{"formula": "LuGaTe3", "sg": "Cmc21, No. 36", "case": "in the ScGaTe3 lattice", "xc": "rVV10", "remark": "without LO-TO splitting", "highest phonon wavenumber at q = 0 (without LO–TO splitting) [cm⁻¹]": 215}
{"formula": "Ti2Sn", "sg": "P63/mmc", "xc": "PET-OMat-S (machine-learned potential)", "remark": "without LO-TO splitting", "highest phonon wavenumber at q = 0 (without LO–TO splitting) [cm⁻¹]": 273}
{"formula": "CdZnSSe", "sg": "P3m1, No. 156", "case": "(0001) in-plane biaxial strain of -1.6%", "xc": "GGA-PBEsol", "remark": "without LO-TO splitting", "highest phonon wavenumber at q = 0 (without LO–TO splitting) [cm⁻¹]": 334}
{"formula": "La2Pd2PAsO2", "sg": "P4mm, No. 99", "xc": "GGA-PBEsol", "remark": "without LO-TO splitting", "highest phonon wavenumber at q = 0 (without LO–TO splitting) [cm⁻¹]": 393}
{"formula": "BaIn2O2", "sg": "I41/amd, No. 141", "xc": "HSE06 hybrid DFT", "remark": "without LO-TO splitting", "highest phonon wavenumber at q = 0 (without LO–TO splitting) [cm⁻¹]": 414}
{"formula": "In2B2N3As", "sg": "Pmm2, No. 25", "xc": "PET-OMat-S (machine-learned potential)", "remark": "without LO-TO splitting", "highest phonon wavenumber at q = 0 (without LO–TO splitting) [cm⁻¹]": 865}
{"formula": "antiperovskite Ni3ZnC", "case": "(001) in-plane biaxial strain of +0.8%", "xc": "HSE06 hybrid DFT", "remark": "without LO-TO splitting", "highest phonon wavenumber at q = 0 (without LO–TO splitting) [cm⁻¹]": 576}
{"formula": "Ru2Al7", "sg": "P-31m, No. 162", "xc": "PET-OMat-S (machine-learned potential)", "remark": "without LO-TO splitting", "highest phonon wavenumber at q = 0 (without LO–TO splitting) [cm⁻¹]": 361}
{"formula": "NaAg2ScCl6", "sg": "R3, No. 146", "xc": "PET-OMat-S (machine-learned potential)", "remark": "without LO-TO splitting", "highest phonon wavenumber at q = 0 (without LO–TO splitting) [cm⁻¹]": 269}
{"formula": "WPt", "sg": "Pmma, No. 51", "xc": "EAM (force field)", "remark": "without LO-TO splitting", "highest phonon wavenumber at q = 0 (without LO–TO splitting) [cm⁻¹]": 150}
{"formula": "Cd2Zn3Te5", "sg": "I-4m2, No. 119", "xc": "MACE-MPA-0 (machine-learned potential)", "remark": "without LO-TO splitting", "highest phonon wavenumber at q = 0 (without LO–TO splitting) [cm⁻¹]": 178}
{"formula": "Ru5Ga", "sg": "Cmmm, No. 65", "case": "in the Fe5Ga lattice", "xc": "GGA-PBEsol", "remark": "without LO-TO splitting", "highest phonon wavenumber at q = 0 (without LO–TO splitting) [cm⁻¹]": 409}
{"formula": "CaMoS4", "sg": "I41/a, No. 88", "xc": "GGA-PBEsol", "remark": "without LO-TO splitting", "highest phonon wavenumber at q = 0 (without LO–TO splitting) [cm⁻¹]": 481}
{"formula": "SiSSe", "sg": "C2/m", "case": "-3% biaxial strain in the (001) plane", "xc": "HSE06+D3", "remark": "without LO-TO splitting", "highest phonon wavenumber at q = 0 (without LO–TO splitting) [cm⁻¹]": 604}
{"formula": "magnesium cyanamide (MgCN2)", "sg": "R-3m, No. 166", "case": "(0001) in-plane biaxial strain of +1%", "xc": "r2SCAN meta-GGA", "remark": "without LO-TO splitting", "highest phonon wavenumber at q = 0 (without LO–TO splitting) [cm⁻¹]": 2131}
{"formula": "magnesium titanate (MgTiO3)", "sg": "Cmc21, No. 36", "xc": "GGA-PBEsol", "remark": "without LO-TO splitting", "highest phonon wavenumber at q = 0 (without LO–TO splitting) [cm⁻¹]": 735, "experiment": "MgTiO3 (R-3): highest zone-centre phonon 714 cm⁻¹ (powder, 293 K, Raman spectroscopy)"}
{"formula": "KTlTeSe4", "sg": "Cm, No. 8", "xc": "GGA-PBEsol", "remark": "without LO-TO splitting", "highest phonon wavenumber at q = 0 (without LO–TO splitting) [cm⁻¹]": 233}
{"formula": "InGa5BAs7", "sg": "R3m, No. 160", "case": "+1.5% [0001] uniaxial strain", "xc": "PET-OMAD-S+D3(BJ) (machine-learned potential)", "remark": "without LO-TO splitting", "highest phonon wavenumber at q = 0 (without LO–TO splitting) [cm⁻¹]": 618}
{"formula": "TaVSi", "sg": "Imma, No. 74", "xc": "GGA-PBEsol", "remark": "without LO-TO splitting", "highest phonon wavenumber at q = 0 (without LO–TO splitting) [cm⁻¹]": 531}
{"formula": "Ag2CdGeTe2Se2", "sg": "C2, No. 5", "xc": "r2SCAN meta-GGA", "remark": "without LO-TO splitting", "highest phonon wavenumber at q = 0 (without LO–TO splitting) [cm⁻¹]": 253}
{"formula": "ScAl2N3", "sg": "I-4m2, No. 119", "case": "at p = 2.5 GPa", "xc": "GGA-PBEsol", "remark": "without LO-TO splitting", "highest phonon wavenumber at q = 0 (without LO–TO splitting) [cm⁻¹]": 756}
{"formula": "Sn5Si7", "sg": "Cm", "case": "at 3 GPa", "xc": "r2SCAN meta-GGA", "remark": "without LO-TO splitting", "highest phonon wavenumber at q = 0 (without LO–TO splitting) [cm⁻¹]": 503}
{"formula": "Li2CdSiSe4", "sg": "I-4, No. 82", "case": "-2.4% strain along the [100] axis, no transverse cell relaxation", "xc": "HSE06 hybrid DFT", "remark": "without LO-TO splitting", "highest phonon wavenumber at q = 0 (without LO–TO splitting) [cm⁻¹]": 426}
{"formula": "NaBrCl2", "sg": "R-3m, No. 166", "xc": "GGA-PBEsol", "remark": "without LO-TO splitting", "highest phonon wavenumber at q = 0 (without LO–TO splitting) [cm⁻¹]": 276}